{"compound": "rhombohedral Cl3Cr", "system": "two-dimensional (2D) nanosheet, N = 2 layers", "method": "rev-vdW-DF2", "largest spin moment on one atom [μB]": 2.843}
{"compound": "CrInO3", "space_group": "No. 148", "method": "DFT (r2SCAN)", "largest spin moment on one atom [μB]": 2.598, "measured": "CrInO3 (Pnma): ordered moment 2.5 μB (for Cr, at 1.5 K, by neutron diffraction, on a polycrystal)"}
{"compound": "Ni3V2O8", "space_group": "Cmce", "method": "vdW-DF2", "largest spin moment on one atom [μB]": 1.514, "measured": "ordered moment 2.4 μB (single crystal, for Ni, 0.1 K, single-crystal neutron diffraction)"}
{"compound": "Rb2CoI4", "space_group": "P21/m", "method": "EV93", "largest spin moment on one atom [μB]": 2.370}
{"compound": "CMn2Zn", "space_group": "No. 194", "system": "neutral Mn_Zn center, supercell size: 32 atoms", "method": "hybrid DFT (HSE06)", "remark": "doubtful: the result may have an error that comes from the set-up or the analysis", "largest spin moment on one atom [μB]": 4.121}
{"compound": "rutile O2V", "space_group": "No. 136", "method": "HSEsol", "largest spin moment on one atom [μB]": 0.894}
{"compound": "NiTa2O6", "space_group": "P42/mnm", "method": "PBEsol+SOC", "largest spin moment on one atom [μB]": 1.534, "largest orbital moment on one atom, in size [μB]": 0.148, "measured": "ordered moment 1.6 μB (for Ni, 1.5 K, neutron powder diffraction)"}
{"compound": "Mn2O7PV", "space_group": "No. 8", "method": "optPBE-vdW", "largest spin moment on one atom [μB]": 4.342}
{"compound": "wolframite-type MoNiO4", "system": "Pd_Ni center, 1 out of 4", "method": "B3LYP", "largest spin moment on one atom [μB]": 1.681}
{"compound": "Rb2PuCl6", "space_group": "P-3m1", "system": "(10-10) surface, 12.5 Å film", "method": "PBEsol+U", "largest spin moment on one atom [μB]": 3.991}
{"compound": "MnSe4SiTl2", "space_group": "No. 121", "method": "DFT (LDA)", "remark": "not the ground state", "largest spin moment on one atom [μB]": 4.640}
{"compound": "CaO2Sr", "space_group": "No. 123", "system": "P_O center (next to 2 Ca and 4 Sr), 1 out of 16", "method": "DFT (r2SCAN)", "remark": "doubtful", "largest spin moment on one atom [μB]": 0.561}
{"compound": "H4N2TeZn", "space_group": "No. 4", "system": "neutral V_H center (site 4 of 4), supercell size: 32 atoms", "method": "DFT (r2SCAN)", "remark": "doubtful: differences from other cells or methods may come from unequal k-meshes, smearings or other settings", "largest spin moment on one atom [μB]": 0.266}
{"compound": "FeO6Pd2", "space_group": "No. 162", "system": "two-dimensional (2D) nanosheet, N = 3 layers", "method": "LDA+U", "largest spin moment on one atom [μB]": 2.005}
{"compound": "SrTa2O6", "space_group": "Pnma", "system": "Re substituting for Ta, 1 in 8", "method": "DSH", "remark": "doubtful: differences from other cells or methods may come from unequal k-meshes, smearings or other settings", "largest spin moment on one atom [μB]": 1.124}
{"compound": "BaRhBiO6", "space_group": "P312", "method": "DFT (LDA)", "largest spin moment on one atom [μB]": 0.969}
{"compound": "orthorhombic BeN2Si", "system": "Sb_Be center, 1 out of 8", "method": "r2SCAN+D3(BJ)", "remark": "doubtful: differences from other cells or methods may come from unequal k-meshes, smearings or other settings", "largest spin moment on one atom [μB]": 0.177}
{"compound": "BBe2F2H4NO3", "space_group": "No. 146", "system": "Sn_B center, 1 out of 4", "method": "rVV10", "remark": "doubtful: two programs disagree under rVV10", "largest spin moment on one atom [μB]": 0.142}
{"compound": "tetragonal perovskite F3KMn", "space_group": "No. 140", "method": "TASK", "remark": "not the ground state", "largest spin moment on one atom [μB]": 4.705, "measured": "F3KMn (Pnma): ordered moment 4.8 μB (for Mn, give or take 0.2, at 10 K, by neutron diffraction, on a powder)"}
{"compound": "F6MoNa (001) surface", "space_group": "No. 225", "system": "d_slab = 4.2 Å", "method": "DFT (r2SCAN)", "largest spin moment on one atom [μB]": 0.592}
{"compound": "ZnWO4", "space_group": "P2/c", "system": "Re substituting for W, 1 in 4", "method": "HISS", "remark": "doubtful: differences from other cells or methods may come from unequal k-meshes, smearings or other settings", "largest spin moment on one atom [μB]": 0.494}
{"compound": "Ca3FeN3 (001) surface", "space_group": "No. 63", "system": "d_slab = 12.4 Å", "method": "HISS", "largest spin moment on one atom [μB]": 2.464}
{"compound": "Br5Cs2Ni (100) surface", "space_group": "No. 107", "system": "d_slab = 18.8 Å", "method": "HLE16", "largest spin moment on one atom [μB]": 0.699}
{"compound": "AgBr3Cl3CsRu", "space_group": "No. 1", "method": "DFT (r2SCAN)", "remark": "doubtful: the cells may be in different spin or electronic states, so their differences needn't come from the stated change", "largest spin moment on one atom [μB]": 1.272}